Experimentally, ZnS (F-43m) has a highest zone-centre phonon of 278 cm⁻¹ (at 16 K, by Raman scattering). When 4H-ZnS is calculated with SevenNet-l3i5 (machine-learned potential) (remark: without LO-TO splitting), the highest Γ-point phonon frequency is 311 cm⁻¹.